First-principles data

## orthorhombic Ge1 Si3 (Pmn21, orthorhombic)
MACE-MPA-0 (machine-learned potential) results
volume: 21.1 Å^3/atom

## orthorhombic Ge1 Sb2 Se2 Te2 (Imm2, orthorhombic)
MACE-MPA-0 (machine-learned potential) results
volume: 30.5 Å^3/atom

## Tl2PbSnI6 (P4/mmm)
r2SCAN+rVV10 results
volume: 46.8 Å^3/atom

## orthorhombic Ni2 Pd1 (Immm, orthorhombic), -0.75% axial strain in the [001] direction
MEAM (force field) results
volume: 12.4 Å^3/atom

## tetragonal O5 Ta1 V1 (I4mm, tetragonal)
DFT-r2SCAN results
volume: 17.0 Å^3/atom
expt.: O5 Ta1 V1 (Pnma): volume 16.19 Å³/atom (diffraction)

## MgHfSi2O7 (C2), +1.5% uniaxial strain along [010]
MACE-MPA-0 (machine-learned potential) results
volume: 11.9 Å^3/atom

## zincblende InP, +2% (001) biaxial strain
GFN1-xTB (tight binding) results
volume: 27.1 Å^3/atom
expt.: unstrained InP (F-43m): volume 25.27 Å³/atom (diffraction)

## InGa2P3 (P3m1), -3% uniaxial strain along [0001]
GFN1-xTB (tight binding) results
volume: 23.1 Å^3/atom

## orthorhombic As1 Ga1 In1 P1 (Pmm2, orthorhombic)
PET-OMAD-S (machine-learned potential) results
volume: 24.0 Å^3/atom

## triclinic Ge1 In1 O7 Sc1 Si1 (P1, triclinic)
MACE-MPA-0 (machine-learned potential) results
volume: 12.7 Å^3/atom

## Hf2NbTiO8 (P-42m), +1.6% uniaxial strain along [001]
MACE-MPA-0 (machine-learned potential) results
volume: 10.9 Å^3/atom

## 2H-ScCuO2, -0.8% (0001) biaxial strain
DFT-PBE results
volume: 12.9 Å^3/atom
expt.: unstrained ScCuO2 (P63/mmc): volume 12.74 Å³/atom (290 K, diffraction)

## orthorhombic Br3 Cl3 Cs2 Tl2 (Fmm2, orthorhombic)
SevenNet-0 (machine-learned potential) results
volume: 39.0 Å^3/atom

## orthorhombic Mn2 Si5 V4 (Ibam, orthorhombic)
DFT-PBE results
volume: 13.1 Å^3/atom

## orthorhombic O5 Ta2 (Pmmn, orthorhombic)
DFT (LDA) results
volume: 13.5 Å^3/atom
expt.: O5 Ta2 (Pmmm): volume 12.73 Å³/atom (diffraction)

## trigonal Cd3 Hg1 S2 Se2 (P3m1, trigonal), +1% (0001) biaxial strain
DFT-PBEsol results
volume: 26.9 Å^3/atom

## trigonal C1 Hf4 Mo2 N5 (P-3m1, trigonal)
PW91 results
volume: 11.4 Å^3/atom

## FeSb2 (Pnnm), started as Pnnm
rVV10 results
volume: 20.8 Å^3/atom
expt.: volume 20.32 Å³/atom (diffraction)

## cubic Ni1 O1 (Fm-3m, cubic), +0.75% (001) biaxial strain
rev-vdW-DF2 results
remark: not the ground state
volume: 9.0 Å^3/atom
expt.: unstrained Ni1 O1 (Fm-3m): volume 9.11 Å³/atom (diffraction)

## Ti2Sn3S10 (C2/m), +1.5% uniaxial strain along [010]
rev-vdW-DF2 results
volume: 22.0 Å^3/atom

## tetragonal Al1 As2 Ga2 P1 (I-4m2, tetragonal)
DFT (LDA) results
volume: 21.6 Å^3/atom

## hexagonal Ba1 Bi1 Li1 (P-6m2, hexagonal)
rSCAN results
volume: 34.1 Å^3/atom

## trigonal Mo1 S2 Se2 W1 (P3m1, trigonal), -1% axial strain in the [11-20] direction
PET-OMat-S+D3(BJ) (machine-learned potential) results
volume: 18.6 Å^3/atom

## Nb2Ti3N5 (Immm)
DFT-PBE results
volume: 10.1 Å^3/atom

## cubic BaTiO3 (Pm-3m, cubic), +1% axial strain in the [001] direction
MACE-MPA-0 (machine-learned potential) results
volume: 13.2 Å^3/atom
expt.: unstrained BaTiO3 (Pm-3m): volume 12.86 Å³/atom (diffraction)

## monoclinic O7 Sc1 Si2 Y1 (C2, monoclinic)
DFT-PBE results
volume: 12.5 Å^3/atom

## hexagonal Li8 O6 Ti1 (P63cm, hexagonal)
PET-OMat-S (machine-learned potential) results
volume: 9.7 Å^3/atom

## orthorhombic Al1 Ga1 N2 (Pmn21, orthorhombic)
DFT-r2SCAN results
volume: 11.1 Å^3/atom

## hexagonal Ge3 N8 Si3 (P-6, hexagonal)
DFT-PBE results
volume: 11.6 Å^3/atom

## rhombohedral H1 Li1 O6 Ta2 (R3, rhombohedral)
DFT-r2SCAN results
volume: 9.6 Å^3/atom

## monoclinic Mo4 S5 Se3 (Cm, monoclinic), -1.2% (100) biaxial strain
PBE+D3(BJ) results
volume: 17.8 Å^3/atom

## CsCl-type YZn
DFT-PBEsol results
volume: 21.8 Å^3/atom
expt.: volume 22.90 Å³/atom (diffraction)